DFT results

Q: What does DFT (PBEsol) give for PdNiAu2Sn4 (P-3m1, No. 164)?
A: The theoretical electronic band gap is 0.0 eV.

Task: estimate the GFN1-xTB (tight binding) result for h-BN (ε = -2.4% along [11-20], all other strain components zero).
Answer: effective mass of electrons 0.70 m_e

Task: estimate the PET-OMat-S (machine-learned potential) result for a sheet of ZnBi2Te4 (strained +1.2% along both in-plane axes).
Answer: energy difference ΔE with respect to the unstrained lattice 2.068 meV/atom and average in-plane stress (tensile positive) 1.144 N/m

Task: estimate the PET-OMat-S (machine-learned potential) result for Hg2ZnTe3 (C2, No. 5) (-1% biaxial strain parallel to (100)) (remark: without LO-TO splitting).
Answer: highest optical phonon frequency at Γ 185 cm^-1

Task: estimate the PBE+D3(BJ) result for 3R-MoS2 (R3m) (+1% biaxial strain in the (0001) plane).
Answer: min. optical phonon freq. at Γ (imag. as negative) 283.7 cm^-1, average ε∞ 13.29 and directionally averaged long-wavelength refractive index 3.646
In experiments on unstrained MoS2 (2H, P63/mmc), the electronic permittivity is 15.2 (in the basal plane, 298 K, Lorentz oscillator reflectance fit). In experiments on unstrained MoS2 (3-layer polytype, R3m), the refractive index is 4.12 (at 1520 nm, in the basal plane, s-SNOM imaging of waveguide modes).

Task: estimate the DFT (PBE) result for rock-salt ScBi (Fm-3m).
Answer: DOS(EF) 0.191 states/eV per atom and mean Fermi speed 6.132 10⁵ m/s

Task: estimate the DFT (PBE) result for GeTiO4 (Cmmm, No. 65) (remark: doubtful).
Answer: static εr 148

Q: What does SevenNet-0+D3(BJ) (machine-learned potential) give for Ga5AlAs6 (P3m1, No. 156)?
A: The average volume per atom is 23 Å³ per atom.